{"compound": "Zr3Tl", "space_group": "Pm-3m", "method": "r2SCAN", "volumetric mass density [g/cm3]": 8.87, "atomisation energy per atom [eV/atom]": 4.94, "DOS at the Fermi level [per eV per atom]": 0.739}
{"compound": "β-V₂O(PO₄)", "space_group": "I4₁/amd", "method": "r2SCAN+U", "max. atomic moment [Bohr magnetons]": 1.92, "magnetization [T]": 0.65, "energetic preference for ferromagnetism over the lowest-lying alternative ordering [meV per magnetic atom]": 5, "measured": "V2O(PO4) (C2/c): ordered moment = 1.2 μB (single crystal, for V, 4 K, single-crystal neutron diffraction); VP0.5O2.5 (alloy, C2/c): saturation moment per atom = 0.0675 μB (2 K, magnetisation)"}
{"compound": "NO", "space_group": "Cmcm", "method": "HSE06", "theoretical energy band gap [eV]": 0.00}
{"compound": "HfIrSi", "space_group": "Pnma", "system": "no spin", "method": "r2SCAN", "ΔHf [eV/atom]": -1.16}
{"compound": "FeMoO₄Br", "space_group": "P4/nmm", "method": "r2SCAN+U", "volumetric mass density [g/cm3]": 3.82}
{"compound": "Cs₂Zn(SeO₃)₂", "space_group": "R3̄m", "method": "r2SCAN+rVV10", "volume per atom [Å³/atom]": 17.1}
{"compound": "Li3Ni2RuO6", "space_group": "C2/m", "method": "r2SCAN+U", "volume per atom [Å³/atom]": 8.8}
{"compound": "Pd₂S₃Cl", "space_group": "C2/m", "method": "r2SCAN+rVV10", "volume per atom [Å³/atom]": 19.7}
{"compound": "AsO2", "space_group": "C2/c", "method": "r2SCANh", "theoretical direct band gap [eV]": 3.53, "volumetric mass density [g/cm3]": 5.75, "E_hull (compound itself excluded from the hull) [meV per atom]": 102}
{"compound": "MnBe₃", "space_group": "P6₃/mmc", "method": "r2SCAN", "ΔHf [eV/atom]": -0.10}
{"compound": "K₄BaP₂", "space_group": "R3̄m", "method": "r2SCAN+rVV10", "volumetric mass density [g/cm3]": 2.60, "atomisation energy per atom [eV/atom]": 2.38}
{"compound": "KScS₂", "space_group": "P6₃/mmc", "method": "r2SCAN+rVV10", "volume per atom [Å³/atom]": 22.7, "measured": "KScS2 (R-3m): volume = 22.76 Å³/atom (292 K, diffraction)"}